Cu2SnSb in R3m / GGA-PBEsol / K0: 83 GPa
InAl2NP2 in I-4m2, uniaxial [001] strain of -1.5% / HSE / calculated E_gap: 1.19 eV
SrCa2NAs in P4/mmm / WC / average volume per atom: 22.6 Å³ per atom
ZnSiO3 in C2/m / r²SCAN / average volume per atom: 9.4 Å³ per atom [experiment: ZnSiO3 (C2/c): volume = 11.05 Å³/atom (diffraction)]
Li2MgGa in Fm-3m / HSE / C44: 47.59 GPa / Hill-averaged Poisson ratio: 0.212
ordered GaP0.2As0.2Sb0.6 in R3m, uniaxial [11-20] strain of +0.5% / PET-OMat-S (machine-learned potential) / average volume per atom: 27.0 Å³ per atom
LaSc2NC2 in P-3m1 / GGA-PBEsol / C33: 242.1 GPa / C44: 20.26 GPa / Hill-averaged Poisson ratio: 0.377 / longitudinal acoustic velocity (polycrystalline average): 5.991 km s⁻¹ / speed of sound (shear waves, polycrystal): 2.663 km s⁻¹ / θD^el: 370.8 K
HfSn3S3Se5 in P3m1, uniaxial [11-20] strain of +1.5% / HSE06+D3(BJ) / average volume per atom: 23.6 Å³ per atom